Pb2SnTiO6 in #99 | DFT-PBEsol | elastic constant C13 84.48 GPa | elastic constant C33 130.9 GPa | elastic constant C44 41.53 GPa | polycrystalline Poisson's ratio ν (Hill average) 0.303 | polycrystalline longitudinal sound velocity 4.795 km s⁻¹ | shear sound speed (polycrystalline) 2.551 km s⁻¹
ScGaS3 in P3m1, at 1 GPa | PBE+D3(BJ) (remark: without LO-TO splitting) | highest optical phonon frequency at Γ 426 cm-1
ScCu2InO4 in #12 | DFT-r2SCAN | unit cell dimension a 11.66 angstrom | length of lattice vector b 3.266 angstrom | lattice parameter c 5.678 angstrom | crystallographic density Dx 5.463 g/cc | nearest-neighbor distance averaged over all atoms 1.912 angstrom | angle β between the conventional lattice vectors a and c 99.49 degrees
LiAg3Cl2Br2 in #99 | PW91 | hole eff. mass (directional harmonic avg.) 0.567 m_0
LaLiOS in P4/nmm | DFT-PBE | crystallographic density Dx 4.527 g/cc | nearest-neighbor distance averaged over all atoms 2.414 angstrom | unit cell dimension a 4.024 angstrom | lattice parameter c 8.785 angstrom | mean distance d_avg of the 8 nearest atoms from the Li site 2.652 angstrom
ordered SnS0.5Se1.5 in #164, at 1.5 GPa | DFT (LDA) | hole eff. mass (directional harmonic avg.) 0.673 m_0
ordered W0.5Mo0.5O3 in #6, +3% biaxial strain in the (001) plane, other dimensions held | rVV10 (remark: doubtful) | hole eff. mass (directional harmonic avg.) 1.942 m_0 | energy difference ΔE with respect to the unstrained lattice 19.92 meV atom⁻¹
ceria (CeO2) in Fm-3m, +1% biaxial strain in the (001) plane, other dimensions held | DFT-HSE06 | calculated bandgap 3.48 eV; vs measured: unstrained CeO2 (fluorite, Fm-3m): band gap = 3.25 eV (powder, diffuse reflectance)
BeCd2HgTe4 in Pm | DFT-PBE (remark: without LO-TO splitting) | highest optical phonon frequency at Γ 419 cm-1
ordered PdNiSi0.5Ge1.5 in #6, +3% uniaxial strain along [100] | DFT-PBEsol | V/N 14.3 Å^3/atom
Cs2Sn2Cl3Br3 in P4mm, +1.6% uniaxial strain along [100], other dimensions held | HSE06@PBE | calculated lowest direct bandgap 1.143 eV; vs measured: unstrained CsSnCl1.5Br1.5 (alloy, Pm-3m): band gap = 2.26 eV (diffuse reflectance)
zinc-blende Si0.5Ge0.5 in #216 | PET-OMAD-S (machine-learned potential) | Hill shear modulus 46.46 GPa | E_Hill 115.9 GPa | E − E(Imm2) 0.56 meV atom⁻¹